With r²SCAN, we obtain for lanthanum platinum borocarbide (LaPt2B2C) (I4/mmm, no. 139) a unit cell dimension a of 3.880 angstrom and a unit cell dimension c of 10.77 angstrom. In experiments on it, a = 3.868 Å. Calculations on Au_Sn in RuSn2 (I4/mcm, no. 140) (1/16 substitution) with r2SCAN+SOC (remark: doubtful: it includes the strain energy of another functional's geometry) yield a substitution energy of 0.77 eV. With GGA-PBEsol, we obtain for Ca4Pt2Pd (R-3m, no. 166) a formation energy from the elements of -0.74 eV per atom. With MS-B86bl, we obtain for Au3Ag2In2 (P-1, no. 2) (remark: doubtful) a DOS within ~0.2 eV of EF of 0.315 states/eV per atom. Calculations on the (101) surface of Fe5CoNi4 (P4/m) (8.9 Å film) with HSE yield a DOS within ~0.2 eV of EF of 0.209 states/eV per atom, a spin polarisation near the Fermi level of -10.65 % and a max. atomic spin moment ms of 3.349 Bohr magnetons. With MACE-MPA-0 (machine-learned potential), we obtain for the (010) double perovskite Ca2CrSbO6 surface (8.3 Å thick) a surface energy per unit area of 1.27 J/m². With GGA-PBEsol, we obtain for Zr_Ti in TiMo2 (I4/mmm, no. 139) (1/9 substitution) a DOS within ~0.4 eV of EF of 0.850 states/eV per atom. Calculations on the (100) surface of Zr2N2O (C2/m) (15.6 Å film) with r²SCAN yield an ionisation energy of 3.89 eV. Calculations on the (100) K2CdCl4 surface (C2/m, no. 12) (17.2 Å thick) with optB88-vdW yield an electron affinity χ of 2.68 eV. With r2SCAN+rVV10, we obtain for Cd_Lu in LiLuC2O6 (R-3, no. 148) (1/4 substitution) a calculated largest energy gap near the Fermi level of 4.976 eV and a calculated occupied-unoccupied gap of 0.000 eV. Calculations on Sn_Si^{0} (site 5 of 7) in Si7Ge4Sn3 (Cm, no. 8) (42-atom supercell, elemental reference states) with HSE (remark: doubtful: it includes the strain energy of another functional's geometry) yield a formation enthalpy of 0.33 eV. With GGA-PBEsol, we obtain for the (100) surface of Pb4STe3 (C2/m) (7.3 Å film) an electron affinity χ of 4.98 eV.